We ran EAM (force field) on Mg<sub>7</sub>Ti (space group P-6m2) (-0.75% isotropic strain within the (0001) plane) and found that its cell volume per atom is 21 Å³ per atom.
When Ni<sub>2</sub>NCl (space group P3m1) is calculated with PET-OMat-S (machine-learned potential), the cell volume per atom is 13 Å³ per atom.
Experiment gives FeTe2 (Pnnm) a volume of 21.44 Å³/atom (diffraction). When marcasite FeTe2 (space group Pnnm) is calculated with PET-OMat-S (machine-learned potential), the cell volume per atom is 21 Å³ per atom.
Experimentally, unstrained Sr2TiO4 (I4/mmm) has a volume of 13.58 Å³/atom (diffraction). We ran LAK on Ruddlesden-Popper Sr<sub>2</sub>TiO<sub>4</sub> (-2% isotropic strain within the (110) plane) and found that its cell volume per atom is 14 Å³ per atom.